Calculated properties

We ran r²SCAN on Pb2Ge3 [C2/m] and found that its mean atomic volume is 29.8 Å3/atom.
Experiment gives SnS2 (CdI2 type, P-3m1) a refractive index of 2.72 (single crystal, at 2100 nm, in the basal plane, 300 K, reflectivity). Experiment gives SnS2 (P-3m1) an electronic permittivity of 5.7 (along c). When SnS₂ [Fd3̄m] is calculated with DFT-LDA (remark: doubtful), the mean high-frequency relative permittivity is 7.172 and the direction-averaged n(0) is 2.678.
When NbVW [Imma] is calculated with DFT-LDA, the density of states N(E) averaged over approximately E_F ± 0.2 eV is 0.485 states/eV per atom.
When 1T-HfS2 [P-3m1] (-1.5% uniaxial strain along [11-20]) is calculated with r2SCAN+D3(BJ), the calculated smallest valence-to-conduction band gap at the same k-point is 2.188 eV.
We ran GGA-PBEsol on InB₄P₄Sb [I4̄] and found that its conduction-band effective mass is 0.36 m_e.
We ran DFT-LDA on Na2InSbIBr5 [P1] and found that its mean atomic volume is 30.4 Å3/atom.
When PtSiS₃ [C2/m] is calculated with DFT-LDA, the conduction-band effective mass is 0.51 m_e.
When CuRhZrMg [F4̄3m] is calculated with PET-OMat-S (machine-learned potential), the compression modulus is 118 GPa.
We ran r²SCAN on W₂GaAlSc₂O₁₂ [P3̄] and found that its conduction-band effective mass is 1.55 m_e.
In the lab, unstrained Ti2N (P42/mnm) shows a volume of 12.37 Å³/atom (diffraction). We ran HSE on epsilon-Ti₂N [P4₂/mnm] ((110) biaxial strain, ε = -3%) and found that its mean atomic volume is 11.5 Å3/atom.
When KI₂ [P1̄] is calculated with GGA-PBEsol, the mean high-frequency relative permittivity is 4.565 and the direction-averaged n(0) is 2.137.
When tetragonal Ru₂Ge₃ ((001) biaxial strain, ε = +1.5%) is calculated with r²SCAN, the strain energy is 7.105 meV/atom and the half-trace of the in-plane stress tensor (compression negative) is 4.875 GPa.